DFT results

- hexagonal CuLaSi (space group P6₃/mmc, #194), (0001) face: r2SCAN meta-GGA surface energy 1.40 J m-2
- tetragonal Ru₄Ca₃Si₄ (space group I4/mmm, #139): r2SCAN meta-GGA crystallographic density D_x 5.19 g cm⁻³, energy relative to competing phases 3 meV per atom, cohesive energy 5.30 eV/atom, D(E_F) 0.29 per eV per atom
- cubic BiLa₃O₆ (space group Ia-3, #206): HSEsol formation energy -2.96 eV/atom
- triclinic Tb₁₉As₇Se₁₈ (space group P1, #1): r2SCAN+rVV10 formation energy -2.06 eV/atom
- Sr5Cr2O7 (space group Immm): r2SCAN meta-GGA maximum on-site magnetic moment 2.68 Bohr magnetons, saturation magnetization 0.00 T, energy of the lowest non-ferromagnetic order relative to the ferromagnetic state -270 meV per magnetic atom
- tetragonal AlZr₂O₈As (space group I-4, #82): r2SCAN meta-GGA net magnetization 0.00 Bohr magnetons per atom
- cubic TaIrBa₂O₆ (space group Fm-3m, #225), (110) face: r2SCAN meta-GGA surface energy 1.71 J m-2
- monoclinic AlBe₁₀Cl₃F₂₀ (space group C2, #5), (21-1) face: r2SCAN meta-GGA surface energy 0.28 J m-2
- cubic Mg₃Ag₂Te₄ (space group P-43m, #215): r2SCAN+rVV10 shallow-donor binding energy in the hydrogenic effective-mass approximation 16.4 meV, orbit radius of a donor electron in the hydrogenic model 40.7 Å, static permittivity ε_s in the screened Coulomb potential of a point charge 10.9
- NaNbN2 (space group P21/c): r2SCAN meta-GGA mean atomic volume 12.3 A^3/atom
- rhombohedral Ga₂PtRb (space group R-3m, #166): r2SCAN+rVV10 shear modulus of elasticity 8 GPa, Young's modulus of elasticity 21 GPa
- tetragonal Al₁₈AsN₁₇ (space group I-42d, #122): r2SCAN meta-GGA formation energy -1.46 eV/atom
- monoclinic TiLaSrN₃ (space group C2/c, #15): r2SCAN meta-GGA crystallographic density D_x 5.27 g cm⁻³, energy relative to competing phases -16 meV per atom, cohesive energy 5.73 eV/atom
- orthorhombic Ir₂CoTc₄W (space group Amm2, #38): r2SCAN meta-GGA mean atomic volume 14.0 A^3/atom
- hexagonal CaNa₂Si₃B₃ (space group P6₃/mcm, #193), face: (0 0 1): r2SCAN, with faces that a learned potential relaxed and DFT didn't nanoparticle formation energy ΔE_f at a size of 5 nm, using slab models relaxed only with a machine-learned interatomic potential -0.007 eV/atom
- monoclinic CdCu₂Ge₃S₈ (space group C2, #5): r2SCAN meta-GGA formation energy -0.43 eV/atom
- monoclinic Sn₃PbO₈ (space group P2/m, #10), (001) face: r2SCAN+rVV10 surface energy 1.54 J m-2
- cubic Ru₆MgSc₄As₆ (space group Im-3m, #229): r2SCAN meta-GGA (remark: the magnetic order is undecided) maximum on-site magnetic moment 0.17 Bohr magnetons, saturation magnetization 0.04 T, abs(P(E_F)) 20 %, energy of the lowest non-ferromagnetic order relative to the ferromagnetic state 2 meV per magnetic atom
- monoclinic BeCa₂GeSiO₇ (space group P2₁, #4): r2SCAN+rVV10 shear modulus of elasticity 61 GPa, Young's modulus of elasticity 155 GPa
- monoclinic molybdenum(VI) sulfide (MoS₃) (space group P2₁/m, #11): HSE06 hybrid DFT theoretical energy band gap 0.00 eV
- ThMo2O8 (space group P212121): r2SCAN meta-GGA crystallographic density D_x 4.97 g cm⁻³, energy relative to competing phases 12 meV per atom, cohesive energy 6.33 eV/atom; vs measured: ThMo2O8 (β (orthorhombic, low-temperature), Pbca): density = 5.01 g/cm³
- orthorhombic YCa₅Ge₃ (space group Cccm, #66), (111) face: r2SCAN meta-GGA vacuum work function 2.58 eV
- monoclinic Al₃Mn₂Si₂ (space group Cm, #8): r2SCAN meta-GGA formation energy -0.14 eV/atom
- fluorite-type platinum dialuminide: r2SCAN meta-GGA formation energy -0.97 eV/atom; vs measured: formation enthalpy = -252 kJ/mol (quoted from the de Boer and Pretorius compilations)